Within MACE-MPA-0 (machine-learned potential), CdZnSnGeO6 (R3) is found to have a bulk modulus of 91 GPa.
As measured, GeSe (orthorhombic (GeS-type, Pnma)) has an ionisation energy of 5.47 eV (photoemission). Within r2SCAN+rVV10, a two-dimensional structure of alpha-germanium(II) selenide (Pnma) (3-layer slab) is found to have an ionization potential of 4.95 eV.